First-principles data

[PET-MAD-S 1.6 (machine-learned potential)] AlB2-type NbB2 in P6/mmm, +2% uniaxial strain along [11-20], other dimensions held: lowest optical phonon at the zone centre (negative if imaginary) = 374.9 cm⁻¹
[MACE-MPA-0 (machine-learned potential)] Heusler ZrCu2Al in Fm-3m: energy of formation = -0.37 eV/atom
[DFT-PBEsol] K2NiF4-type K2MgF4: volume = 14.7 Å³/atom
[AM05+U] zinc-blende BeSe in F-43m: volume = 17.0 Å³/atom
[PET-OMAD-S (machine-learned potential)] rock-salt yttrium monosulfide in Fm-3m, (001) in-plane biaxial strain of -1.6%: volume = 19.7 Å³/atom; vs experiment: unstrained YS (Fm-3m): volume 20.65 Å³/atom (diffraction)
[DFT (LDA)] calcia, uniaxial strain ε = +1.6% along [111]: theoretical smallest direct gap = 3.814 eV; vs experiment: unstrained CaO (Fm-3m): smallest direct gap 7.08 eV (assigned to Γ though others put the least direct gap at X, at an unstated temperature)
[BLYP] intermetallic NiAgAl in I4mm: volume = 15.2 Å³/atom
[PET-OMat-S+D3(BJ) (machine-learned potential)] BeZnSeTe in P3m1, (0001) in-plane biaxial strain of -0.5%: volume = 22.0 Å³/atom
[TPSS] SiPt in Pmma (remark: doubtful): mean Fermi velocity = 6.523 10⁵ m/s
[DFT-PBEsol] zirconium hafnium carbide ZrHfC2 in P4/mmm, cell parameters taken from ZrTaC2: mean distance to the nearest neighbour = 2.263 Å, mean distance from the Hf site to its 6 nearest neighbours = 2.272 Å
[DFT-PBE] intermetallic NbWMo2 in Fm-3m: theoretical band gap = 0.00 eV
[DFT (LDA)] strontium yttrium tantalate in I4/m: theoretical smallest direct gap = 3.843 eV; vs experiment: Sr2YTaO6 (P21/c): optical gap 4.7 eV (at room temperature, from the onset of optical absorption)